Calculated properties

As measured, Ni (Fm-3m) has a C12 of 154.8 GPa (single crystal, 4 K, 10 MHz pulse-echo), a C44 of 125 GPa (single crystal, 300 K) and an ordered moment of 0.6 μB (fcc, for Ni, 0 K, neutron diffraction). Within PBEsol, Ni [Fm-3m] is found to have a stiffness matrix element C12 of 183.8 GPa, a stiffness matrix element C44 of 147.8 GPa and a highest spin moment of any atom of 0.606 μ_B.
In the lab, Co (Fm-3m) shows a C12 of 160 GPa (298 K), a C44 of 92 GPa (298 K) and a Poisson's ratio of 0.337 (β (fcc), 298 K). In the lab, Co (P63/mmc) shows a longitudinal speed of sound of 5.88 km/s (293 K) and a transverse speed of sound of 3.04 km/s (polycrystal). In the lab, Co (cubic close-packed (fcc), nanocrystalline, Fm-3m) shows an ordered moment of 1.8 μB (film, 21.6 nm, for Co, 300 K, SQUID magnetometry). Within r2SCAN, Co [Fm-3m] is found to have a stiffness matrix element C12 of 170.6 GPa, a stiffness matrix element C44 of 165.1 GPa, a highest spin moment of any atom of 1.971 μ_B, a ν (Hill average) of 0.280, a longitudinal sound speed in the polycrystalline material of 6.232 km/s and a transverse sound velocity vt of the polycrystalline aggregate of 3.443 km/s.
In experiments on Fe (Im-3m), the C12 is 146 GPa (single crystal, derived from measured Young's and shear moduli), the C44 is 117 GPa (298 K, ambient conditions), the ordered moment is 2.2 μB (for Fe, polarized neutron diffraction), the Poisson's ratio is 0.29 (polycrystal, 295 K), the longitudinal speed of sound is 5960 m/s (298 K, Armco iron) and the transverse speed of sound is 3.24 km/s (polycrystal, 295 K). Within LDA, bcc elemental iron [Im-3m, cubic] is found to have a stiffness matrix element C12 of 196.3 GPa, a stiffness matrix element C44 of 154.3 GPa, a highest spin moment of any atom of 1.990 μ_B, a ν (Hill average) of 0.295, a longitudinal sound speed in the polycrystalline material of 6.789 km/s and a transverse sound velocity vt of the polycrystalline aggregate of 3.662 km/s.